Calculated properties

Within DFT (PBEsol), Na2SrSeS (space group P3m1) (1 + 1 superlattice) is found to have a maximum phonon frequency at Γ (simulation cell) of 214.8 cm-1.
HfScRu (space group Pmmm) (1 + 1 superlattice) was studied in r2SCAN meta-GGA, where its avg. distance from Sc to its 8 NNs equals 2.979 angstrom.
E-phase TiNiSi was studied in HSE06 hybrid DFT, where its average volume per atom equals 12.9 Å³/atom. As measured, it has a volume of 13.19 Å³/atom (diffraction).
Hf4GaSn (space group Pbcm) (2 + 2 superlattice) was studied in DFT (PBEsol), where its average volume per atom equals 20.5 Å³/atom.
Fe6ScAlN (space group P4mm) (1 + 1 superlattice) was studied in DFT (PBEsol), where its volumetric mass density equals 6.968 g/cm^3, its mean NN distance equals 2.172 angstrom, its lattice constant a equals 3.759 angstrom, its c-axis length equals 7.099 angstrom, its avg. distance from Sc to its 12 NNs equals 2.674 angstrom and its avg. distance from Al to its 12 NNs equals 2.552 angstrom.
LiHg2InSe2S2 (space group C2) (1 + 1 superlattice) was studied in TASK, where its reciprocal of the direction-averaged inverse hole effective mass equals 0.414 m_e.
Within r2SCAN meta-GGA, Rh10SnPb (space group Cmmm) (1 + 1 superlattice) is found to have an electronic density of states near the Fermi level (within about 0.4 eV) of 1.179 states/eV per atom.
Within DFT (PBEsol), NbPd2 (space group Immm) is found to have an average volume per atom of 15.2 Å³/atom.
Within DFT-LDA, TaFe2Ni2Zn (space group P-4m2) (2 + 2 superlattice) (remark: doubtful) is found to have a B_0 of 252 GPa.
YHf2C3 (space group P-3m1) was studied in AM05, where its electronic density of states near the Fermi level (within about 0.4 eV) equals 0.322 states/eV per atom.
A two-dimensional (2D) nanosheet of LuOBr (lutetium oxide bromide) (two layers, parallel, Br over Lu) was studied in rVV10, where its conduction band minimum below the vacuum level equals 3.51 eV.
Within DSH, BaSrOTe (space group Pma2) (2 + 2 superlattice) is found to have a calculated band gap of 3.27 eV.
Within r2SCAN+D3(BJ), InSH (space group Pm) is found to have a reciprocal of the direction-averaged inverse hole effective mass of 2.389 m_e.
Within PET-OMat-S+D3(BJ) (machine-learned potential), Ga4TeSeS2 (space group P3m1) (1 + 1 superlattice) is found to have an E_f of -0.53 eV atom⁻¹.
Within r2SCAN meta-GGA, MnAsTe2 (space group R-3m) (4 + 4 superlattice) is found to have a net magnetic moment μ of 1.12 μB/atom.
Within r2SCAN meta-GGA, MgY3Al2 (space group P4/mmm) is found to have an E_f of -0.37 eV atom⁻¹.
Within r2SCAN meta-GGA, YLuBi2O8 (space group P-1) (2 + 2 superlattice) is found to have an electron effective mass m* of 0.32 m_e.
Within SevenNet-l3i5 (machine-learned potential), purple gold (AuAl2) is found to have an average volume per atom of 18.6 Å³/atom. Experiment gives it a volume of 18.00 Å³/atom (diffraction).
Ba2ScBiN6 (space group P4/mmm) (2 + 2 superlattice) was studied in DFT (PBEsol), where its calculated band gap equals 0.00 eV.
Within PET-OMAD-S (machine-learned potential), Cd2SiGeN4 (space group P2221) (2 + 2 superlattice) is found to have a B_0 of 167 GPa.
Within PBEsol+DMFT, Cr3Cu (space group Pm-3n) is found to have a largest screened d-shell local moment in the paramagnetic phase of 0.338 Bohr magnetons, a maximum equal-time d-shell moment of 2.035 Bohr magnetons and a quasiparticle mass enhancement of 1.357.
Within r2SCAN meta-GGA, InGaP2 (space group P-421m) (2 + 2 superlattice) is found to have an electron effective mass m* of 0.31 m_e. When InGaP2 (alloy, F-43m) is measured, the electron mass is 0.092 m_e (film, optically detected cyclotron resonance).
NaAgCdSeS (space group P3m1) (2 + 2 superlattice) was studied in r2SCAN-L, where its average volume per atom equals 22.9 Å³/atom.
Within DFT (PBEsol), YInN (space group P3m1) (4 + 4 superlattice) is found to have an average volume per atom of 18.3 Å³/atom.